Simulation summary

[evGW@r2SCAN] ordered ZnS0.25Se0.25Te0.5 [P-42m, #111]: calculated band gap E_g = 2.29 eV
[rev-vdW-DF2] CuNb2Sb3 [P-4m2, #115], ε = +1.5% along [001], all other strain components zero: calculated band gap E_g = 0.00 eV
[optB86b-vdW] AgLiMgO2 [C2/m, #12]: calculated band gap E_g = 0.56 eV
[vdW-DF2] Na2CdOTe [P4/mmm, #123]: calculated band gap E_g = 0.00 eV
[r2SCAN] W3Nb2MoRu3Ni3 [P-1]: calculated band gap E_g = 0.00 eV
[HSE06] defect chalcopyrite manganese thiogallate: calculated band gap E_g = 3.26 eV [experiment: band gap = 3.75 eV (single crystal, along c, spectroscopic ellipsometry)]
[WC] BaRhCoP2 [I-4m2], on the lattice of BaRhCoAs2: calculated band gap E_g = 0.00 eV
[DD-r2SCANH+SOC] palmierite-type Ba3Nb2O8: calculated band gap E_g = 7.51 eV
[HSE06] Cu2ZnSiSSe3 [Cm], +1.6% biaxial strain in the (001) plane: calculated band gap E_g = 1.67 eV
[PBEsol] SnHgS2 [P-3m1, #164] (remark: doubtful: the gap is so narrow that the bands may be crossed or inverted): calculated band gap E_g = 0.11 eV
[HSE06] ordered Cs0.5Rb0.5ZnAs [P-3m1, #164]: calculated band gap E_g = 1.07 eV
[HSE06] BaRh3Sn2 [P6/mmm, #191]: calculated band gap E_g = 0.00 eV